Computed values

| Crystal | Symmetry | experiment | Theory | Calculated band gap [eV] |
|---|---|---|---|---|
| tetragonal TiSiC | No. 119 | - | DFT (PBEsol) | 0.00 |
| galena (PbS) | Fm-3m | band gap 0.41 eV (bulk) | DFT (PBEsol) | 0.20 |
| xenotime yttrium(III) phosphate | - | optical gap 8.55 eV (powder, 7 K, exciton peak in VUV luminescence excitation spectrum) | HSE06@PBE | 8.09 |
| hexagonal HfWAlC | No. 187 | - | SCAN | 0.00 |